First-principles data

Calculations on PdPt (space group Imma) with EAM (force field) yield a volume of 14.7 Å³ per atom.

With AM05, we obtain for ordered AlSb0.25P0.75 (space group No. 215) (+1% [001] uniaxial strain) a lowest optical phonon at the zone centre (negative if imaginary) of 98.01 cm⁻¹.

Calculations on Ti3Cu (space group No. 223) with EAM (force field) (remark: without LO-TO splitting) yield a highest zone-center phonon of 439 cm⁻¹.

With PET-MAD-S 1.6 (machine-learned potential), we obtain for ordered Sn0.25Si0.25Ge0.5 (space group No. 25) (P = 3 GPa) a volume of 24.0 Å³ per atom.

With GFN1-xTB (tight binding), we obtain for GeSi2N4 (space group No. 6) (-3% [010] uniaxial strain) a theoretical smallest direct gap of 3.998 eV.

Calculations on 3R-molybdenum disulfide (sheared by +1.5% between the [0001] and [11-20] axes) with HSE06@PBE yield a theoretical smallest direct gap of 2.271 eV.

With PBEsol, we obtain for Sr2NbTiO6 (space group P4/mmm) (+4.5% biaxial strain in the (001) plane, other dimensions held) a mean distance to the nearest neighbour of 2.171 Å, a shortest distance from O to its first shell of neighbours of 1.969 Å and a longest distance from O to its first shell of neighbours of 2.069 Å.

In the lab, unstrained CuAlO2 (P63/mmc) shows a volume of 9.99 Å³/atom (diffraction). With PET-OMat-S (machine-learned potential), we obtain for 2H delafossite copper aluminum oxide ((0001) plane strained biaxially by -1.2%) a volume of 10.0 Å³ per atom.

Calculations on ordered WSe1.5Te0.5 (space group No. 8) with rVV10 yield a density of 8.911 g/cm³, a mean distance to the nearest neighbour of 2.605 Å, a lattice constant a of 27.73 Å, a lattice constant b of 3.413 Å, a lattice constant c of 5.898 Å and a β of the conventional cell of 102.1 °.

Calculations on K2TiCl4Br2 (space group No. 44) with r2SCAN (remark: doubtful: it includes the strain energy of another functional's geometry) yield a formation energy of -1.96 eV per atom.

As measured, unstrained SiO2 (P3221) has a volume of 12.56 Å³/atom (diffraction). With PBEsol, we obtain for SiO2 (space group I-4m2) (-0.75% biaxial strain in the (100) plane) a volume of 21.0 Å³ per atom.

With HSE06@PBE, we obtain for a sheet of ZrTe2O8 a theoretical band gap of 4.74 eV.